According to PET-OMat-S (machine-learned potential), KNaLi2Se2 (potassium sodium lithium selenide) (space group P4mm, no. 99) (remark: without LO-TO splitting) has a highest zone-center phonon of 372 cm⁻¹.

At the PBE level, Cs3Sb2I9 (space group P-3m1) (+1.6% biaxial strain in the (0001) plane) (remark: without LO-TO splitting) shows a highest zone-center phonon of 156 cm⁻¹. In experiments on unstrained Cs3Sb2I9 (layered polymorph, P-3m1), the highest zone-centre phonon is 166.3 cm⁻¹ (powder, 300 K, Raman spectroscopy).

According to MACE-MPA-0 (machine-learned potential), CoNi4Si10 (cobalt nickel silicide) (space group R-3m, no. 166) (remark: without LO-TO splitting) has a highest zone-center phonon of 345 cm⁻¹.

At the PBEsol level, MgAg2Cd (space group Fm-3m) (remark: without LO-TO splitting) shows a highest zone-center phonon of 216 cm⁻¹.

At the PBEsol level, ordered Ga0.5Al0.5N (space group R-3m, no. 166) (under biaxial strain of -1% in the (0001) plane) (remark: without LO-TO splitting) shows a highest zone-center phonon of 697 cm⁻¹.

According to WC, ZrMoN2 (zirconium molybdenum nitride) (space group P-6m2, no. 187) (remark: without LO-TO splitting) has a highest zone-center phonon of 618 cm⁻¹.

At the PBE+D3(BJ) level, AlBNP (space group P-6m2, no. 187) (+1.5% biaxial (0001) strain at constant perpendicular cell length) (remark: without LO-TO splitting) shows a highest zone-center phonon of 967 cm⁻¹.

According to SevenNet-l3i5 (machine-learned potential), SiGeP2O (space group P2_1, no. 4) (remark: without LO-TO splitting) has a highest zone-center phonon of 751 cm⁻¹.

At the WC level, wurtzite InSb (remark: without LO-TO splitting) shows a highest zone-center phonon of 181 cm⁻¹. Experiment gives InSb (zincblende, F-43m) a highest zone-centre phonon of 179.6 cm⁻¹ (300 K, polarized micro-Raman).

At the SevenNet-l3i5 (machine-learned potential) level, ZrS2 (zirconium sulfide) (space group Fm-3m, no. 225) (remark: without LO-TO splitting) shows a highest zone-center phonon of 227 cm⁻¹. As measured, ZrS2 (P-3m1) has a highest zone-centre phonon of 335 cm⁻¹ (Raman at room temperature).

According to r2SCAN, Li3PS4 (space group I-42m, no. 121) (remark: without LO-TO splitting) has a highest zone-center phonon of 535 cm⁻¹.

According to PBE, CeOS (space group F-43m) (remark: without LO-TO splitting) has a highest zone-center phonon of 310 cm⁻¹.

At the PBE level, 3C-AlN (remark: without LO-TO splitting) shows a highest zone-center phonon of 637 cm⁻¹. Measurements on AlN (F-43m) find a highest zone-centre phonon of 646 cm⁻¹ (film, infrared spectroscopic ellipsometry).

According to MEAM (force field), MnCo4Ni3 intermetallic (space group P-4m2, no. 115) (remark: without LO-TO splitting) has a highest zone-center phonon of 304 cm⁻¹.

At the PBE level, willemite-II Si3N4 (space group I-43d) (at 20 GPa) (remark: without LO-TO splitting) shows a highest zone-center phonon of 989 cm⁻¹. As measured, Si3N4 (P63/m) at ambient pressure has a highest zone-centre phonon of 1047 cm⁻¹ (Raman).

According to PBE, stannite Cu2ZnSnSe4 (remark: without LO-TO splitting) has a highest zone-center phonon of 213 cm⁻¹. In the lab, Cu2ZnSnSe4 (I-4) shows a highest zone-centre phonon of 236 cm⁻¹ (powder, Raman).

According to LDA, GaB2N2P (space group P3m1, no. 156) (P = 10 GPa) (remark: without LO-TO splitting) has a highest zone-center phonon of 1147 cm⁻¹.

According to PBEsol, Hg2Zn4Se3Te3 (space group P3m1, no. 156) (+2.25% shear, axes [11-20] and [0001]) (remark: without LO-TO splitting) has a highest zone-center phonon of 227 cm⁻¹.

At the SevenNet-l3i5 (machine-learned potential) level, K2PbCdCl6 (potassium lead cadmium chloride) (space group P4/mmm, no. 123) (remark: without LO-TO splitting) shows a highest zone-center phonon of 243 cm⁻¹.

According to PBE+D3(BJ), SnSb2O4 (space group R-3m, no. 166) (remark: without LO-TO splitting) has a highest zone-center phonon of 347 cm⁻¹.

At the SevenNet-l3i5 (machine-learned potential) level, ordered In0.5Al1.5O3 (space group Cm, no. 8) (remark: without LO-TO splitting) shows a highest zone-center phonon of 816 cm⁻¹.

At the PBEsol level, Zr6AgGa2 intermetallic (space group P-62m, no. 189) (remark: without LO-TO splitting) shows a highest zone-center phonon of 228 cm⁻¹.

According to PBEsol, In3PAsSb (space group Cm, no. 8) (remark: without LO-TO splitting) has a highest zone-center phonon of 303 cm⁻¹.

At the PBE+D3 level, ordered AlAs0.5P0.5 (space group P3m1, no. 156) (under biaxial strain of -1.5% in the (10-10) plane) (remark: without LO-TO splitting) shows a highest zone-center phonon of 430 cm⁻¹.